## In₃AlSb₃As [Pmm2, No. 25]
PBEsol+D3 results
volume: 30.7 Å³ per atom

## CaNiCuSi₂ [I4̄m2, No. 119]
PBEsol results
volume: 15.3 Å³ per atom

## GaAl4PAs4 [Imm2], at 3 GPa
rMS-RPBEl results
volume: 22.1 Å³ per atom

## Rb3RhH6 [Fm-3m], -2.4% uniaxial strain along [110]
PBEsol results
volume: 15.8 Å³ per atom

## CaI₂ [R3̄m, No. 166]
r2SCAN+D4 results
volume: 41.4 Å³ per atom

## Ba2TiZrO6 [Amm2]
r2SCAN results
volume: 14.1 Å³ per atom

## IrSn [Cmcm]
HSE06 results
volume: 19.2 Å³ per atom
measured: IrSn (P63/mmc): volume 19.05 Å³/atom (diffraction)

## VAgGa [P4/nmm, No. 129]
PBEsol results
volume: 14.8 Å³ per atom

## BaRuFeS6 [P-6m2]
HSE06 results
volume: 22.3 Å³ per atom

## Mn₂N [Pnnm, No. 58]
PET-OMat-S (machine-learned potential) results
volume: 9.8 Å³ per atom

## SnGe4C [I-4m2], at 2 GPa
LDA results
volume: 19.1 Å³ per atom

## Zr₃ScFe₂Pd₂ [I4mm, No. 107]
PBEsol results
volume: 16.6 Å³ per atom

## HfSe [F-43m]
LDA results
volume: 25.0 Å³ per atom

## GaNbF₆ [Fm3̄m, No. 225]
HSE06 results
volume: 23.6 Å³ per atom

## Ti₂ZnSn [I4/mmm, No. 139]
LAK results
volume: 17.8 Å³ per atom

## ScNaSSe [R3m]
PBEsol results
volume: 23.4 Å³ per atom